DFT results

Crystal  Symmetry  System  Method  Remark  Result  experimental value
CuPt-ordered InAlP2  R3m  at 2 GPa  HSE06  -  computed smallest direct gap 2.580 eV  In0.5Al0.5P (zincblende random alloy, F-43m): smallest direct gap = 2.6 eV (film, low-temperature optical absorption)
Sc₃N₂  P3̄m1, trigonal  -  HSEsol+SOC  -  volume 13.7 Å³/atom  -
TiAu4  I4/m  -1.5% uniaxial strain along [100]  HSE06  -  computed band gap 0.00 eV  -
HgPbF₆  R3̄, rhombohedral  -  PBEsol+D3  without LO-TO splitting  highest zone-center phonon frequency 492 cm-1  -
SrCaO2  R-3m  -  r²SCAN  -  lowest optical phonon at the zone centre (negative if imaginary) 140.3 cm⁻¹  -
BaWAs₃  C2/m, monoclinic  -  TASK  -  density of states within about 0.2 eV of the Fermi level 0.315 states/eV per atom  -
RbLiCdSe₂  I4̄m2, tetragonal  -  PBEsol  -  static dielectric constant 11.2  -
Y₃Ag₂Ga  P4/mmm, tetragonal  -  PBEsol  -  density of states within about 0.2 eV of the Fermi level 0.664 states/eV per atom; shear modulus (Hill average) 32.30 GPa; Young's modulus (Hill average) 84.67 GPa; elastic constant C11 103.2 GPa; elastic constant C12 57.25 GPa; elastic constant C13 61.00 GPa  -
LaAgPt₂Tl₂  Cccm, orthorhombic  -  r²SCAN  -  formation energy -0.28 eV/atom  -
PtNi  R-3m  +0.5% biaxial strain in the (11-20) plane  MEAM (force field)  -  energy relative to the unstrained cell 0.688 meV/atom; mean in-plane stress, positive in tension 1.667 GPa  -
Ta4CuPtAl4  Amm2  -  HSE06  -  elastic Debye temperature 337.8 K  -
ditantalum carbide  P3̄1m, trigonal  -  PBEsol  -  formation energy -0.62 eV/atom  Ta2C (cph metal sublattice): formation enthalpy = -210 kJ/mol (298 K)
Mo₃AlNi₂  P3m1, trigonal  -  PBEsol+DMFT  -  largest lasting moment of a d shell in the paramagnet 0.123 μB; largest instantaneous moment of a d shell 1.776 μB; mass enhancement of the quasiparticles 1.296  -
LiC₂O₂  C2/m, monoclinic  ε_biax = +2% in the (010) plane  HSE06  -  computed band gap 3.82 eV  -
Pd₃AgCu₂  P3̄m1, trigonal  -  r²SCAN  -  lattice constant a 2.754 Å; lattice constant c 13.01 Å; density 10.77 g/cm³; mean distance to the nearest neighbour 2.633 Å; shortest distance from Cu to its first shell of neighbours 2.607 Å; longest distance from Cu to its first shell of neighbours 2.754 Å  -
ScHf₄Ti  Amm2, orthorhombic  ε_biax = -2.4% in the (100) plane  PET-OMat-S (machine-learned potential)  -  lowest optical phonon at the zone centre (negative if imaginary) 83.37 cm⁻¹  -